First-principles data

crystal; space group; case; method; remark; result; measured
AuAlSnSe4; I-4; -; DFT-PBEsol; -; volume per atom 25.6 Å3/atom; -
MgNi6As4; P-6m2; -; PBEsol+DMFT; -; "largest lasting magnetic moment of any d shell in the paramagnetic regime 0.055 μ_B; maximum instantaneous local moment of a d shell 1.000 μ_B; ratio of the quasiparticle effective mass to the band mass 1.281"; -
Cu3Co2PtNi2; Fmmm; -; DFT-r2SCAN; -; volume per atom 11.8 Å3/atom; -
Cd4Mn6TeS3Se6; Pm; FM; HLE17; -; maximum site-projected spin moment 4.552 μ_B; -
antimony(V) chloride; P63/mmc; at 0.5 GPa; PBEsol+D3(BJ); -; electron effective mass 0.48 m₀; -
Sc6In2N; Fm-3m; -1.5% biaxial strain in the (111) plane; DFT-r2SCAN; -; calculated band-gap energy 0.00 eV; -
YAgCuZn; F-43m; -; DFT (LDA); -; calculated band-gap energy 0.00 eV; -
K2SrPbGe2O7; P3; -; DFT-r2SCAN; -; median ħω of optical transitions 8.773 eV; -
Pb2Cd2ZnSe5; Cm; -; MACE-MPA-0 (machine-learned potential); -; E_f -0.54 eV per atom; -
TaZnAl2; P4/mmm; -; HSE12s; -; bulk modulus 136 GPa; -
carbon dioxide; P42/mnm; -; r²SCAN+D3(BJ); doubtful: two programs disagree under rVV10; volume per atom 14.0 Å3/atom; CO2 (Pa-3): volume 14.82 Å³/atom (150 K, diffraction)
Ge6Si3C; I-4m2; -; DFT-HSE06; -; calculated band-gap energy 0.47 eV; -